[LDA] orthorhombic germanium monosulfide [#62], atomically thin sheet, 1 layer thick: calculated bandgap energy = 1.53 eV; vs measured: GeS (Pnma): band gap = 1.6 eV (nanostructure, 60 layers, absorption edge)
[PBE+D3(BJ)] wurtzite AlAs [P63mc], (10-10) surface, 10.3 Å film (remark: doubtful: the k-points may have missed a band edge, or a crossing of bands): calculated bandgap energy = 1.61 eV; vs measured: bulk AlAs (F-43m): band gap = 2.16 eV
[HSE06@PBE] portlandite CaH2O2, atomically thin sheet, number of layers: 4: calculated bandgap energy = 5.33 eV
[PBEsol] wurtzite AlP [P63mc], (10-10) surface, 13.4 Å film: calculated bandgap energy = 1.64 eV; vs measured: bulk AlP (zincblende, F-43m): band gap = 2.43 eV (300 K, indirect)
[LDA] SnIn4(010) surface [#12], 7.1 Å thick film: calculated bandgap energy = 0.00 eV
[HSE06@PBE] ilmenite-type magnesium metasilicate(11-20) surface, 7.1 Å thick film: calculated bandgap energy = 5.42 eV; vs measured: bulk MgSiO3 (enstatite, Pbca): band gap = 8.8 eV (300 K, normal-incidence specular reflectance)
[PBEsol] InV2B2 [#65]: calculated bandgap energy = 0.00 eV
[PBEsol] HfTiN [Pmn21], (100) surface, 9.4 Å film: calculated bandgap energy = 0.00 eV
[PBE+D3] InGaAl2SiO8 [Cm]: calculated bandgap energy = 2.28 eV
[LDA] lutetia (Lu2O3), (0001) slab, slab thickness of about 12 Å: calculated bandgap energy = 3.52 eV
[r²SCAN] α-germanium monoselenide, atomically thin sheet, number of layers: 4: calculated bandgap energy = 1.03 eV; vs measured: GeSe (Pnma): band gap = 1.26 eV (nanostructure, 4 layers, diffuse reflectance)
[HSE06] zinc blende tin carbide: calculated bandgap energy = 1.67 eV
[HSE06@PBE] In5Ga2AlP8 [Pm]: calculated bandgap energy = 1.67 eV
[LDA] NbSi2C3 [P3m1], (11-20) surface, 6.3 Å film (remark: doubtful: the gap is so narrow that the bands may be crossed or inverted): calculated bandgap energy = 0.04 eV
[PBEsol] B2NP [R3m], (11-20) surface, 4.4 Å film: calculated bandgap energy = 0.00 eV
[HSE06@PBE] alpha-cesium chloride(110) surface [#221], 11.5 Å thick film: calculated bandgap energy = 5.66 eV; vs measured: bulk CsCl (Pm-3m): band gap = 8.3 eV
[PBEsol] NiCoPt6Ge4Si4 [#8]: calculated bandgap energy = 0.00 eV
[MS2] gold (Au), (111) slab, 14.1 Å thick film: calculated bandgap energy = 0.00 eV; vs measured: bulk Au (Fm-3m): band gap = 0 eV (a metal, no gap)
[PBEsol] SrBa2Si6(11-20) surface [#164], 4.0 Å thick film: calculated bandgap energy = 0.00 eV
[PBE] PbSnSTe(11-20) surface [#160], 11.0 Å thick film: calculated bandgap energy = 0.52 eV
[HSE06] ScSbTe3, atomically thin sheet: calculated bandgap energy = 1.47 eV
[LDA] BaSrHfTiO6 [Pmm2]: calculated bandgap energy = 2.40 eV
[HSE06+D3(BJ)] ZnMgO2(10-10) surface [#166], 3.5 Å thick film: calculated bandgap energy = 2.92 eV; vs measured: Mg0.5Zn0.5O (alloy): band gap = 4.5 eV (film, metastable solid solution)
[PBEsol] B3AlN4(11-20) surface [#156], 4.0 Å thick film: calculated bandgap energy = 1.66 eV
[PBE] hafnium germanate (HfGeO4) [#65], (010) slab, 13.4 Å thick film: calculated bandgap energy = 1.37 eV
[GLLB-SC] bismuth(III) sulfide (Bi2S3) [#12]: calculated bandgap energy = 1.67 eV; vs measured: Bi2S3 (orthorhombic, Pnma): band gap = 1.25 eV
[HSE06@PBE] Zn2Ca2S3Se(11-20) surface [#156], 4.2 Å thick film: calculated bandgap energy = 3.74 eV
[PBEsol] LaSi2NbO8 [I-4m2], (100) surface, 3.4 Å film: calculated bandgap energy = 1.36 eV
[PBEsol] Zn2Mg3O5(100) surface [#12], 13.0 Å thick film: calculated bandgap energy = 0.21 eV
[PW91] MnP-type palladium monosilicide(010) surface, 6.8 Å thick film: calculated bandgap energy = 0.00 eV; vs measured: bulk PdSi (B31, Pnma): band gap = 0 eV (a metal, no gap)
[HSE03] Zn4MgO5 [#44]: calculated bandgap energy = 2.58 eV; vs measured: Zn0.8Mg0.2O (alloy, wurtzite, P63mc): optical gap = 3.75 eV (film, 300 K, nominal composition, Mg fraction 0.1725 by EDX, Tauc plot of absorption)
[HSE06@PBE] BiSn2Sb3Te8 [#8] (remark: doubtful: the step to a band edge, which was taken from another method's bands, may not hold here): calculated bandgap energy = 0.29 eV